In2B2N3As (Pmm2, orthorhombic)
functional: DFT (PBE)
near-Fermi-level density of states (DOS, window half-width ≈ 0.2 eV): 0.183 states/eV per atom

In4TeSe2S (P3m1, trigonal)
functional: r2SCAN meta-GGA
m_e*: 0.10 m₀

In2GaAlN4 (I-4, tetragonal)
functional: DFT (PBEsol)
enthalpy of formation: -0.52 eV per atom

RuNiAl3 (I4mm, tetragonal), (110) in-plane biaxial strain of +2%
functional: LDA (VWN)
computed band gap E_g: 0.00 eV

LiScS2 (P-6m2, hexagonal)
functional: DFT (PBEsol)
remark: without LO-TO splitting
ω_max(Γ): 353 1/cm

BiRuSc2O6 (R3, rhombohedral)
functional: DFT (PBE)
D_calc: 6.421 g/cm³
nearest-neighbor distance averaged over all atoms: 2.085 Å
cell length a: 5.484 Å
c lattice constant: 14.77 Å
d_avg (Sc site to first-shell neighbours): 2.113 Å

zinc blende cadmium sulfide
functional: DFT (PBE)
V/N: 26.1 Å3/atom
measured: volume 24.81 Å³/atom (diffraction)

Sr2HfGeO6 (Fm-3m, cubic)
functional: DFT-LDA
m_e*: 0.37 m₀

CdSnO3 (cadmium metastannate) (R32, rhombohedral)
functional: DFT (PBEsol)
remark: without LO-TO splitting
ω_max(Γ): 612 1/cm

K5LiS6 (Amm2)
functional: DFT (PBE)
V/N: 30.1 Å3/atom

KBi2 (Fd-3m), +3.6% biaxial strain in the (001) plane
functional: revPBE
remark: doubtful
near-Fermi-level density of states (DOS, window half-width ≈ 0.2 eV): 0.597 states/eV per atom

CsKMgSe2 (P-4m2)
functional: DFT (PBEsol)
V/N: 33.5 Å3/atom

WC-type niobium nitride (P-6m2, hexagonal)
functional: r2SCAN meta-GGA
remark: doubtful: it includes the strain energy of another functional's geometry
structural energy difference relative to the P63/mmc form: -23.06 meV/atom

ordered Ge1.5Si1.5N4 (C2, monoclinic)
functional: PET-OMat-S (machine-learned potential)
enthalpy of formation: -0.55 eV per atom

LaLuY2O6 (P3m1), -2.25% biaxial strain in the (0001) plane
functional: DFT (PBE)
computed direct band gap: 4.159 eV

BaCu3Ru4O12 (Im-3, cubic)
functional: DFT (PBE)
enthalpy of formation: -1.02 eV per atom